DFT results

- BaPd2P2 in P4/mmm, no. 123: r2SCAN phonon resistivity ρ_ph perpendicular to c at T = 300 K 14.25 μΩ cm, c-axis electron-phonon resistivity at 300 K 39.31 μΩ cm, EPC constant λ 0.341, electron mean free path (EMFP) at 300 K 12.60 nm
- Nb2Pd in P4/nmm, no. 129: r2SCAN phonon resistivity ρ_ph perpendicular to c at T = 300 K 19.04 μΩ cm, c-axis electron-phonon resistivity at 300 K 32.52 μΩ cm, EPC constant λ 0.559, electron mean free path (EMFP) at 300 K 5.664 nm
- Sc3CuIn3Si2 in P-62m, no. 189: r2SCAN phonon resistivity ρ_ph perpendicular to c at T = 300 K 34.06 μΩ cm, c-axis electron-phonon resistivity at 300 K 49.49 μΩ cm, EPC constant λ 0.420, electron mean free path (EMFP) at 300 K 5.403 nm
- ZrTiAg2Si4 in P4mm: r2SCAN phonon resistivity ρ_ph perpendicular to c at T = 300 K 37.63 μΩ cm, c-axis electron-phonon resistivity at 300 K 53.72 μΩ cm, EPC constant λ 0.454, electron mean free path (EMFP) at 300 K 4.943 nm
- Cu3S2 in R32, no. 155: PBEsol (remark: doubtful) phonon resistivity ρ_ph perpendicular to c at T = 300 K 134.7 μΩ cm, c-axis electron-phonon resistivity at 300 K 179.8 μΩ cm, EPC constant λ 1.133, electron mean free path (EMFP) at 300 K 1.154 nm
- hexagonal close-packed Rh: PBEsol phonon resistivity ρ_ph perpendicular to c at T = 300 K 9.313 μΩ cm, c-axis electron-phonon resistivity at 300 K 6.079 μΩ cm, EPC constant λ 0.469, electron mean free path (EMFP) at 300 K 5.426 nm [measured: Rh (Fm-3m): resistivity = 4.3 μΩ cm (polycrystal, 273 K, handbook value), electron–phonon coupling constant = 0.27 (empirical, from tunnelling, Tc and specific heat); Rh (phase not stated): resistivity = 4.3 μΩ cm (around room temperature)]
- MoN in P6_3/mmc, no. 194, external pressure of 4.5 GPa: r2SCAN phonon resistivity ρ_ph perpendicular to c at T = 300 K 12.51 μΩ cm, c-axis electron-phonon resistivity at 300 K 52.29 μΩ cm, EPC constant λ 0.699, electron mean free path (EMFP) at 300 K 4.961 nm
- Ge5C in P3m1, no. 156: r2SCAN (remark: doubtful) phonon resistivity ρ_ph perpendicular to c at T = 300 K 46.64 μΩ cm, c-axis electron-phonon resistivity at 300 K 367.8 μΩ cm, EPC constant λ 0.144, electron mean free path (EMFP) at 300 K 20.62 nm
- BaCuZnAs2 in I-4m2, no. 119: r2SCAN phonon resistivity ρ_ph perpendicular to c at T = 300 K 35.76 μΩ cm, c-axis electron-phonon resistivity at 300 K 60.45 μΩ cm, EPC constant λ 0.464, electron mean free path (EMFP) at 300 K 5.241 nm
- Cu3O in P-31m: PBEsol phonon resistivity ρ_ph perpendicular to c at T = 300 K 33.13 μΩ cm, c-axis electron-phonon resistivity at 300 K 18.29 μΩ cm, EPC constant λ 0.141, electron mean free path (EMFP) at 300 K 10.70 nm
- VIr3 in P6_3/mmc, no. 194: r2SCAN phonon resistivity ρ_ph perpendicular to c at T = 300 K 14.10 μΩ cm, c-axis electron-phonon resistivity at 300 K 9.342 μΩ cm, EPC constant λ 0.253, electron mean free path (EMFP) at 300 K 12.95 nm
- Mo3Cu2Al3 in P3m1: r2SCAN phonon resistivity ρ_ph perpendicular to c at T = 300 K 64.83 μΩ cm, c-axis electron-phonon resistivity at 300 K 170.2 μΩ cm, EPC constant λ 0.540, electron mean free path (EMFP) at 300 K 3.009 nm
- TiHf2B6 in P6/mmm, no. 191: r2SCAN phonon resistivity ρ_ph perpendicular to c at T = 300 K 5.617 μΩ cm, c-axis electron-phonon resistivity at 300 K 6.841 μΩ cm, EPC constant λ 0.126, electron mean free path (EMFP) at 300 K 39.78 nm
- TaVN2 in P321: r2SCAN phonon resistivity ρ_ph perpendicular to c at T = 300 K 25.41 μΩ cm, c-axis electron-phonon resistivity at 300 K 23.38 μΩ cm, EPC constant λ 0.149, electron mean free path (EMFP) at 300 K 15.23 nm
- BaCuGe in P-6m2, no. 187: r2SCAN phonon resistivity ρ_ph perpendicular to c at T = 300 K 24.77 μΩ cm, c-axis electron-phonon resistivity at 300 K 308.4 μΩ cm, EPC constant λ 0.508, electron mean free path (EMFP) at 300 K 5.537 nm
- HfZr4Ag in P4/mmm: r2SCAN phonon resistivity ρ_ph perpendicular to c at T = 300 K 55.85 μΩ cm, c-axis electron-phonon resistivity at 300 K 121.4 μΩ cm, EPC constant λ 0.923, electron mean free path (EMFP) at 300 K 2.265 nm
- LuZr3 in P-6m2: r2SCAN phonon resistivity ρ_ph perpendicular to c at T = 300 K 67.05 μΩ cm, c-axis electron-phonon resistivity at 300 K 131.1 μΩ cm, EPC constant λ 0.492, electron mean free path (EMFP) at 300 K 2.940 nm
- PtAu2 in P-3m1, no. 164: r2SCAN phonon resistivity ρ_ph perpendicular to c at T = 300 K 4.203 μΩ cm, c-axis electron-phonon resistivity at 300 K 3.495 μΩ cm, EPC constant λ 0.212, electron mean free path (EMFP) at 300 K 28.52 nm
- HfReSi in P-62m: r2SCAN phonon resistivity ρ_ph perpendicular to c at T = 300 K 81.52 μΩ cm, c-axis electron-phonon resistivity at 300 K 25.51 μΩ cm, EPC constant λ 0.224, electron mean free path (EMFP) at 300 K 8.162 nm
- Ta2W3Ge in R-3m, no. 166: r2SCAN phonon resistivity ρ_ph perpendicular to c at T = 300 K 22.08 μΩ cm, c-axis electron-phonon resistivity at 300 K 17.90 μΩ cm, EPC constant λ 0.149, electron mean free path (EMFP) at 300 K 16.59 nm
- Hf3Zn2In in P4/mmm, no. 123: r2SCAN phonon resistivity ρ_ph perpendicular to c at T = 300 K 30.44 μΩ cm, c-axis electron-phonon resistivity at 300 K 59.06 μΩ cm, EPC constant λ 0.505, electron mean free path (EMFP) at 300 K 4.292 nm
- ScPt2In in I-4m2, no. 119: r2SCAN phonon resistivity ρ_ph perpendicular to c at T = 300 K 12.35 μΩ cm, c-axis electron-phonon resistivity at 300 K 20.68 μΩ cm, EPC constant λ 0.260, electron mean free path (EMFP) at 300 K 11.20 nm
- LaAg4Zn2 in I4/mmm, no. 139, same cell size and shape as LaAg4Al2: r2SCAN phonon resistivity ρ_ph perpendicular to c at T = 300 K 27.45 μΩ cm, c-axis electron-phonon resistivity at 300 K 22.33 μΩ cm, EPC constant λ 0.546, electron mean free path (EMFP) at 300 K 5.694 nm
- HfNb2TaN4 in P3m1, on the lattice of HfNb2VN4: r2SCAN phonon resistivity ρ_ph perpendicular to c at T = 300 K 20.64 μΩ cm, c-axis electron-phonon resistivity at 300 K 106.6 μΩ cm, EPC constant λ 0.257, electron mean free path (EMFP) at 300 K 10.88 nm
- IrRhZn4Si2 in P-6m2, no. 187: r2SCAN phonon resistivity ρ_ph perpendicular to c at T = 300 K 9.370 μΩ cm, c-axis electron-phonon resistivity at 300 K 67.69 μΩ cm, EPC constant λ 0.352, electron mean free path (EMFP) at 300 K 13.27 nm
- BaRhZn2 in R3m, no. 160, same cell size and shape as BaRhCu2: PBEsol phonon resistivity ρ_ph perpendicular to c at T = 300 K 30.83 μΩ cm, c-axis electron-phonon resistivity at 300 K 88.91 μΩ cm, EPC constant λ 0.478, electron mean free path (EMFP) at 300 K 5.565 nm
- CuNi4AlP in P4/mmm, no. 123, same cell size and shape as PdNi4AlP: r2SCAN phonon resistivity ρ_ph perpendicular to c at T = 300 K 11.78 μΩ cm, c-axis electron-phonon resistivity at 300 K 6.641 μΩ cm, EPC constant λ 0.198, electron mean free path (EMFP) at 300 K 13.96 nm
- Ta3NbHf2C6 in P3m1: r2SCAN phonon resistivity ρ_ph perpendicular to c at T = 300 K 26.69 μΩ cm, c-axis electron-phonon resistivity at 300 K 27.29 μΩ cm, EPC constant λ 0.720, electron mean free path (EMFP) at 300 K 4.553 nm
- YCu2Ge2 in I4/mmm: r2SCAN phonon resistivity ρ_ph perpendicular to c at T = 300 K 13.52 μΩ cm, c-axis electron-phonon resistivity at 300 K 15.45 μΩ cm, EPC constant λ 0.282, electron mean free path (EMFP) at 300 K 13.85 nm
- Cu2Rh3Al5 in P4/mmm, no. 123: r2SCAN phonon resistivity ρ_ph perpendicular to c at T = 300 K 8.574 μΩ cm, c-axis electron-phonon resistivity at 300 K 7.871 μΩ cm, EPC constant λ 0.242, electron mean free path (EMFP) at 300 K 25.27 nm
- HfZrCSe in P-6m2, on the lattice of HfZrCS: PBEsol phonon resistivity ρ_ph perpendicular to c at T = 300 K 9.941 μΩ cm, c-axis electron-phonon resistivity at 300 K 16.19 μΩ cm, EPC constant λ 0.108, electron mean free path (EMFP) at 300 K 30.66 nm
- Ag2CuGeS4 in I-4, no. 82, same cell size and shape as Ag2CuSiS4: PBEsol phonon resistivity ρ_ph perpendicular to c at T = 300 K 76.29 μΩ cm, c-axis electron-phonon resistivity at 300 K 89.80 μΩ cm, EPC constant λ 0.469, electron mean free path (EMFP) at 300 K 3.533 nm